With r²SCAN, we obtain for Ta3Al2N (space group P4132) a ρ_calc of 11.81 g/cm3, a formation energy with respect to competing phases of 2 meV atom⁻¹, a cohesive energy of 6.70 eV per atom and a D(E_F) of 0.26 per eV per atom.
With r²SCAN, we obtain for a neutral vacancy on the Ga sublattice in MgPt2Ga2 intermetallic (space group No. 164) (Ga-rich chemical potentials) a ΔE_f of 2.2 eV.
Calculations on Ti7NbV16O32 (space group I-42m) with r2SCAN+U yield a max. atomic moment of 2.14 Bohr magnetons, a saturation magnetization of 0.02 T and an energy advantage of parallel spin alignment over the best alternative arrangement of -205 meV per magnetic atom.
With r2SCAN+rVV10, we obtain for ScIr2Sn2 (space group Pmmn) a total magnetic moment per atom of 0.0 μB/atom.
Calculations on BaCu3O4 (barium copper oxide) (space group No. 65) with HSE06, on the structure from r2SCAN+U, of the electrons alone, at long wavelengths yield a n of 2.067 and a linear birefringence of 0.480.
Calculations on Y2OsC2 (space group Pnma) with r2SCAN+rVV10 yield a modulus of rigidity (G) of 81 GPa and an elastic modulus of 205 GPa.
Calculations on As2Te3 (space group No. 14) with r2SCAN+rVV10 yield an atomic volume of 31 Å3/atom. Experimentally, As2Te3 (C2/m) has a volume of 28.45 Å³/atom (diffraction).
Calculations on Ac2RuO6 (space group P21/c) with r²SCAN yield an atomic volume of 16 Å3/atom.
Calculations on a (011)-oriented surface of Pd4Te3Br4 (space group No. 2) with HSE06, as a correction to r2SCAN+rVV10 yield a HSE06 ionisation potential (IP) for the lowest-energy facet of 6.43 eV and an electron affinity (EA) from the HSE06 hybrid functional of 5.07 eV.
Calculations on CuCdGaS3 (copper cadmium gallium sulfide) (space group No. 8) with HSE06 yield a total magnetic moment per atom of 0.0 μB/atom.
With r²SCAN, we obtain for La2Rh2Cd intermetallic (space group No. 127) an incompressibility of 81 GPa.
With r²SCAN, we obtain for a (110)-oriented surface of Fe2Co3Al intermetallic (space group No. 65) a workfunction of 4.4 eV.
With r2SCAN+U, we obtain for In3CrO6 (indium chromium oxide) (space group No. 148) an incompressibility of 179 GPa.
With r²SCAN, we obtain for Y2Ni3Zn (space group R-3m) an incompressibility of 113 GPa.
With r²SCAN, we obtain for CuPtO2 (copper platinum oxide) (space group No. 53) a max. atomic moment of 0.58 Bohr magnetons, a saturation magnetization of 0.00 T and an energy advantage of parallel spin alignment over the best alternative arrangement of -33 meV per magnetic atom.
Calculations on K2Y4Cu4Se9 (space group C2/m) with an optimally tuned hybrid (PBE-based, with a spin-orbit correction) yield a calculated direct–fundamental bandgap difference (optimally tuned hybrid functional) of 0.29 eV.